Ce4GaSbS9 (Aea2): calculated and measured properties

Volume: calculated: r²SCAN 24.19 Å³/atom | lab: 23.84 Å³/atom (293 K, diffraction)